PET-OMAD-S (machine-learned potential) predicts that Sn3Si7 in R3m (-3% biaxial strain in the (0001) plane, other dimensions held) has a total energy per atom referenced to zero strain of 23.16 meV atom⁻¹ and a mean in-plane stress σ$_∥$ (positive = tensile) of -5.493 GPa.
vdW-DF-C09 gives 3C-AlN a V/N of 10.6 Å3/atom. In the lab, AlN (P63mc) shows a volume of 10.43 Å³/atom (diffraction).
PBE gives B27 TiSi (+2% uniaxial strain along [100], other dimensions held) a theoretical VBM–CBM gap of 0.00 eV. Experimentally, unstrained TiSi (Pnma) has a band gap of 0 eV (metallic, no gap).
PBE gives CoFe2Ni in P4/mmm (on the lattice of CoPd2Ni) an electronic density of states near the Fermi level (within about 0.2 eV) of 1.202 states/eV per atom, a spin polarization ratio near the Fermi energy of -72.38 % and a largest local spin magnetic moment μ$_{spin}$ of 2.841 μB.
PBE+D2 gives chromium telluride (Cr$_2$Te$_3$) in R-3 a heat of formation of -0.19 eV/atom.
LDA gives barium strontium zirconium oxide (Ba$_2$SrZr$_3$O$_9$) in Cmmm an electron effective mass m* of 0.48 mₑ.
vdW-DF predicts that AlB$_6$P$_7$ in Fmm2 (remark: doubtful: it includes the strain energy of another functional's geometry) has a heat of formation of 0.00 eV/atom.
PBE predicts that FePd2Pt in Pmmm has a magnetic moment per atom of 0.99 μ_B/atom.
PBE predicts that Rb$_6$OBr$_4$ in R-3c has a theoretical VBM–CBM gap of 1.52 eV.
CHGNet 0.3.0 (machine-learned potential) predicts that AgSbSn2O6 in R3 has an incompressibility of 76 GPa.
PBEsol predicts that gallium aluminum phosphide (Ga$_2$AlP$_3$) in I-4m2 (-0.75% biaxial strain in the (001) plane) has a min. optical phonon freq. at Γ (imag. as negative) of 92.99 cm⁻¹.
PBEsol predicts that NaKGeF$_6$ in F-43m (-1.5% biaxial strain in the (001) plane, other dimensions held) has a min. optical phonon freq. at Γ (imag. as negative) of -38.70 cm⁻¹.
PBEsol gives Al$_3$B$_5$N$_8$ in Cm (-1% uniaxial strain along [100]) a V/N of 7.5 Å3/atom.
MACE-MPA-0 (machine-learned potential) gives TiMoN2 in R-3m a V/N of 9.9 Å3/atom.
rev-vdW-DF2 predicts that MoWS$_3$Se in P3m1 (+4.5% shear strain between [1-100] and [11-20]) has a theoretical direct gap E$_g$,dir of 1.646 eV.
PBEsol gives CoRu2 in P-3m1 a volumetric mass density of 11.61 g cm⁻³, an average distance from each atom to its closest neighbor of 2.557 angstrom, a lattice parameter a of 2.619 angstrom, a c of 6.285 angstrom and an average distance from the Ru site to its 3 nearest neighbors of 2.557 angstrom.
rSCAN gives SnSi3C2Ge2 in Pm (+1.6% biaxial strain in the (010) plane) an electronic density of states near the Fermi level (within about 0.2 eV) of 0.048 states/eV per atom.
CHGNet 0.3.0 (machine-learned potential) predicts that tungsten titanium oxide (WTiO$_4$) in Cmmm (remark: doubtful: it relaxed to a cell whose proportions differ from the given one's by over 8%) has a V/N of 11.5 Å3/atom.
LDA predicts that magnesium zinc fluoride (MgZnF$_4$) in Cmmm has a longest Mg bond length in the first coordination shell of 1.975 angstrom.
PBEsol gives hafnium zirconium oxide (HfZrO$_4$) in P-4m2 (-3% uniaxial strain along [001], other dimensions held) a theoretical direct gap E$_g$,dir of 4.001 eV.
PW91 predicts that monoclinic NiP$_2$ in C2/c has a theoretical VBM–CBM gap of 0.45 eV. Measurements on it find an optical gap of 0.73 eV (298 K).
LDA gives Fe2PtNi in Pmmm (+2.4% uniaxial strain along [010]) an electronic density of states near the Fermi level (within about 0.2 eV) of 0.712 states/eV per atom, an avg. Fermi velocity v$_F$ of 3.757 10⁵ m/s, a spin polarization ratio near the Fermi energy of -31.12 % and a largest local spin magnetic moment μ$_{spin}$ of 2.587 μB.
WC predicts that bct In (at 1 GPa) has a theoretical VBM–CBM gap of 0.00 eV. As measured, In (I4/mmm) at ambient pressure has a band gap of 0 eV (a metal, no gap).
PET-OMat-S (machine-learned potential) predicts that Ge$_2$Sb$_2$Te$_5$ in Cm (+2.4% uniaxial strain along [001]) has a total energy per atom referenced to zero strain of 2.636 meV atom⁻¹ and a longitudinal stress in uniaxial tension (+) or compression (−) of 1.010 GPa.